Within PBE, FeCoNi (space group Imm2) (+3% uniaxial strain along [010]) is found to have a total magnetic moment per atom of 1.60 μ_B/atom. Measurements on unstrained Fe0.3333Co0.3333Ni0.3333 (alloy, Fm-3m) find a saturation moment per atom of 1.7 μB (5 K, SQUID magnetometry).

YLuTa2O8 (space group No. 3) was studied in SevenNet-l3i5 (machine-learned potential), where its ΔHf equals -3.27 eV per atom.

Within MACE-MPA-0 (machine-learned potential), LuDyFe4 (space group No. 216) is found to have a bulk modulus B of 103 GPa.

Na3In2Cl5 (space group C2/m) was studied in PBE, where its cell volume per atom equals 27.2 Å^3/atom.

Within PBEsol, In3PAsSb (space group No. 156) is found to have a cell volume per atom of 29.2 Å^3/atom.

Within PET-OMAD-S (machine-learned potential), Zr2CN (space group No. 166) is found to have a cell volume per atom of 12.2 Å^3/atom.

Within PET-OMat-S (machine-learned potential), rutile MoO2 (space group No. 136) is found to have a cell volume per atom of 12.0 Å^3/atom. Experimentally, it has a volume of 11.02 Å³/atom (diffraction).

Within rev-vdW-DF2, SnBrI (space group No. 156) is found to have a Hill shear modulus of 7.54 GPa, a Young's modulus (Voigt–Reuss–Hill average) of 19.44 GPa, an elastic stiffness constant C11 of 30.76 GPa, an elastic stiffness constant C12 of 9.97 GPa and an elastic stiffness constant C13 of 10.23 GPa.